crystal  symmetry  case  functional  result  lab value
FePS3  C2/m  +1.5% biaxial strain in the (001) plane  LDA  largest local magnetic moment (spin contribution) 3.514 μB  unstrained FePS3 (monoclinic layered, C2/m): ordered moment 4.52 μB (single crystal, for Fe, 2 K, single-crystal neutron diffraction)
MnC2O6  P21/c  ferromagnetic  revTPSS  total magnetic moment per atom 0.3 μB/atom  -